Calculated properties

DFT-r2SCAN gives BaCaBO3F (P-6) a volume of 14.9 Å³ per atom.
DFT-HSE06 predicts that V$_6$CuNi (Pm-3) has a volume of 12.5 Å³ per atom.
optB86b-vdW gives MoRu$_3$ (I4/mmm) a volume of 14.1 Å³ per atom.
r²SCAN+D3(BJ) gives tellurium dioxide (P4$_2$/mbc) a volume of 16.2 Å³ per atom. As measured, TeO2 (P41212) has a volume of 14.66 Å³/atom (diffraction).